CaPtAl (Pbcm) was studied in r2SCAN meta-GGA, where its volume equals 21 Å³/atom. When CaPtAl (Pnma) is measured, the volume is 19.82 Å³/atom (293 K, diffraction).

orthorhombic In3Pt4Ba2 (Cmce, #64) was studied in r2SCAN meta-GGA, where its volume equals 23 Å³/atom.

Within r2SCAN meta-GGA, tetragonal SnZn3Au4Sr2 (P-4m2, #115) is found to have a volume of 22 Å³/atom.

Within r2SCAN meta-GGA, cubic RhRuHfMg (F-43m, #216) is found to have a volume of 16 Å³/atom.

hexagonal PdRh5Ti3 (P63/mcm, #193) was studied in r2SCAN meta-GGA, where its volume equals 14 Å³/atom.

Within r²SCAN+U, CaCoSnO4 (Imma) is found to have a volume of 13 Å³/atom.

tetragonal Ga2Ni4Co2C (P4/mmm, #123) was studied in r2SCAN meta-GGA, where its volume equals 11 Å³/atom.

tetragonal Sn2AlAgBa (I-4m2, #119) was studied in r2SCAN meta-GGA, where its volume equals 27 Å³/atom.

Within r2SCAN meta-GGA, hexagonal Ga5CoZr3 (P-62m, #189) is found to have a volume of 17 Å³/atom.

cubic SnCoNb (F-43m, #216) was studied in r2SCAN meta-GGA, where its volume equals 17 Å³/atom. Measurements on SnCoNb (F-43m) find a volume of 17.57 Å³/atom (diffraction).

triclinic XeF2N2O4 (P-1, #2) was studied in r²SCAN+rVV10, where its volume equals 15 Å³/atom.

Within r²SCAN+rVV10, orthorhombic Y4PTe3 (Cmmm, #65) is found to have a volume of 27 Å³/atom.

Ti6RuAl (C2/m) was studied in r2SCAN meta-GGA, where its volume equals 16 Å³/atom.

Sc4CSb2N (P-3m1) was studied in r2SCAN meta-GGA, where its volume equals 17 Å³/atom.

Within r2SCAN meta-GGA, orthorhombic Ag6Sc5Ca (Immm, #71) is found to have a volume of 21 Å³/atom.

Cs2SrTiCl6 (Fm-3m) was studied in r²SCAN+U+rVV10, where its volume equals 31 Å³/atom.

Within r²SCAN+rVV10, K2ScHBr6 (P-1) is found to have a volume of 30 Å³/atom.

monoclinic PaAc2Cs2S6 (C2/m, #12) was studied in r²SCAN+rVV10, where its volume equals 36 Å³/atom.

Within r2SCAN meta-GGA, orthorhombic Pb3B3O10N (Pnma, #62) is found to have a volume of 14 Å³/atom. Experimentally, it has a volume of 13.46 Å³/atom (293 K, diffraction).

orthorhombic Ga2MgSc (Cmcm, #63) was studied in r2SCAN meta-GGA, where its volume equals 19 Å³/atom.

Within r2SCAN meta-GGA, tetragonal CuUAsN (P4/nmm, #129) is found to have a volume of 15 Å³/atom.

rhombohedral ZnIr2CoSc4 (R-3m, #166) was studied in r2SCAN meta-GGA, where its volume equals 17 Å³/atom.

Within r2SCAN meta-GGA, hexagonal Nb4SbS8 (P63/mmc, #194) is found to have a volume of 21 Å³/atom.

Within r2SCAN meta-GGA, tetragonal BeCa2Ge2O7 (P-421m, #113) is found to have a volume of 12 Å³/atom.

Within r2SCAN meta-GGA, tetragonal Pt4MnSr2Si3 (P-4m2, #115) is found to have a volume of 19 Å³/atom.

Within r²SCAN+rVV10, (C4H6O4)(CH4N2S)2 (P-1) is found to have a volume of 10 Å³/atom. In the lab, it shows a volume of 10.85 Å³/atom (300 K, diffraction).

orthorhombic Pt6PdSb2 (Immm, #71) was studied in r2SCAN meta-GGA, where its volume equals 17 Å³/atom.

Within r2SCAN meta-GGA, Ba2AgZn6Al (C2/m) is found to have a volume of 23 Å³/atom.

monoclinic Au4Ba3As4 (C2/m, #12) was studied in r²SCAN+rVV10, where its volume equals 25 Å³/atom.

Within r²SCAN+rVV10, monoclinic ordered Rb0.4Li0.6I (C2/m, #12) is found to have a volume of 35 Å³/atom.

Within r²SCAN+rVV10, Na2CeSn3Se6 (C2/m) is found to have a volume of 27 Å³/atom.

Cs3TlW2S8 (P-3m1) was studied in r²SCAN+rVV10, where its volume equals 33 Å³/atom.